{"compound": "MoHfN2", "space_group": "P-6m2", "system": "(10-10) in-plane biaxial strain of -0.75%", "method": "PET-MAD-S 1.6 (machine-learned potential)", "strain-induced change in total energy [meV atom⁻¹]": 1.524, "avg. in-plane stress (+ = tension) [GPa]": -3.135}
{"compound": "WHfMn2O8", "space_group": "Cmmm", "method": "HSE12s", "total magnetic moment per atom [μB/atom]": 0.67}
{"compound": "Au3BiSe4", "space_group": "I-42m", "method": "r²SCAN+D3(BJ)", "DOS within ~0.2 eV of EF [states/eV per atom]": 0.577}
{"compound": "NbAlCN", "space_group": "C2/m", "method": "r²SCAN", "average distance from the Al site to its 6 nearest neighbors [Å]": 2.144}
{"compound": "Al4In2As5P", "space_group": "P3m1", "method": "TASK", "directionally averaged hole effective mass (harmonic mean) [m_0]": 0.317}
{"compound": "C7H9N", "space_group": "Fdd2", "system": "at 1 GPa", "method": "vdW-DF3-opt2", "theoretical VBM–CBM gap [eV]": 3.69}
{"compound": "TiAgScSe4", "space_group": "Imma", "method": "r²SCAN", "average volume per atom [Å³/atom]": 23.8}
{"compound": "PdFeAs", "space_group": "P4/nmm", "method": "HSE06", "total magnetic moment per atom [μB/atom]": 1.08}
{"compound": "NiW3TaSi7", "space_group": "Pmm2", "method": "PBEsol+DMFT", "largest persistent d-electron local moment in the paramagnet [Bohr magnetons]": 0.019, "largest instantaneous d-shell moment m_inst [Bohr magnetons]": 0.999, "QP mass enhancement": 1.009}
{"compound": "BeHg3SeTe3", "space_group": "Amm2", "method": "PBEsol", "average volume per atom [Å³/atom]": 29.7}
{"compound": "InAl2Cu4BS8", "space_group": "C2", "method": "LDA+U", "theoretical direct band gap [eV]": 1.897}
{"compound": "AuCu", "space_group": "Pm-3m", "expt.": "AuCu (P4/mmm): volume 14.39 Å³/atom (diffraction)", "method": "PBEsol", "average volume per atom [Å³/atom]": 14.2}